First-principles data

Ba₂SrZr₂O₇ (No. 9), pH: 7 by a Pourbaix diagram (r2SCAN, with tabulated energies of ions and oxides) => driving force to decompose in water at pH 7 and 1.23 V 0.38 eV per atom, share of its atoms other than O and H that dissolve or leave as gas at pH 7 and 1.23 V 60 %, volume of the solids with oxygen that it turns into at pH 7 and 1.23 V, over its own 0.4